First-principles data

GGA-PBE run on H₂FeSeO₅ (C2/c, No. 15) finished: largest on-site spin moment = 3.530 μB
LAK run on WMoO6 (P4/mmm) (remark: doubtful: it includes the strain energy of another functional's geometry) finished: formation enthalpy = -2.21 eV/atom
GGA-PBEsol run on Si₄CGe₃ (Amm2, No. 38), uniaxially strained by -3% along [100] finished: a-axis lattice constant = 3.599 angstrom, unit-cell edge length b = 7.495 angstrom, lattice parameter c = 10.66 angstrom, mass per unit volume = 3.954 g/cm3, nearest-neighbor distance averaged over all atoms = 2.159 angstrom, shortest Ge nearest-neighbour distance = 2.294 angstrom
SevenNet-0 (machine-learned potential) run on PbCl2 (Fm-3m) finished: VRH shear modulus G = 9.13 GPa, Young's modulus (Voigt–Reuss–Hill average) = 25.06 GPa, second-order elastic constant C11 = 58.71 GPa, second-order elastic constant C12 = 19.81 GPa, second-order elastic constant C44 = 5.20 GPa, Poisson's ratio ν_H in the Hill approximation = 0.373; vs observed: PbCl2 (orthorhombic, Pnma): shear modulus 10.24 GPa (single crystal, 298 K, isotropic Hill average from single-crystal elastic constants, Brillouin scattering), Poisson's ratio 0.342 (298 K, Hill average of single-crystal constants, Brillouin scattering elastic constants)
GW (G0W0@LDA) run on WMoS₃Te (P3m1, No. 156), -4.5% (0001) biaxial strain finished: theoretical bandgap energy = 0.85 eV
GGA-PBE run on Ge₄S₃Se₅ (C2, No. 5) finished: a-axis lattice constant = 11.25 angstrom, unit-cell edge length b = 5.941 angstrom, lattice parameter c = 11.12 angstrom, mass per unit volume = 3.851 g/cm3, nearest-neighbor distance averaged over all atoms = 2.318 angstrom, angle β between the conventional lattice vectors a and c = 114.9 degrees
PET-OMat-S+D3(BJ) (machine-learned potential) run on In₃P₂As (Pmm2, No. 25) finished: VRH shear modulus G = 28.50 GPa, Young's modulus (Voigt–Reuss–Hill average) = 73.92 GPa, Poisson's ratio ν_H in the Hill approximation = 0.297, calculated Vickers hardness (empirical relation) = 4.303 GPa, polycrystalline longitudinal sound velocity = 4.434 km/s, transverse wave speed c_T in a polycrystalline solid = 2.383 km/s
GGA-PBEsol run on Ag3AsSe3 (R3c), +2.25% biaxial strain in the (0001) plane finished: a-axis lattice constant = 11.59 angstrom, lattice parameter c = 8.096 angstrom, mass per unit volume = 6.720 g/cm3, nearest-neighbor distance averaged over all atoms = 2.525 angstrom, shortest As nearest-neighbour distance = 2.460 angstrom, d_max from As to its first coordination shell = 2.460 angstrom; vs observed: unstrained Ag3AsSe3 (R3c): a = 11.299, c = 8.759 Å (diffraction)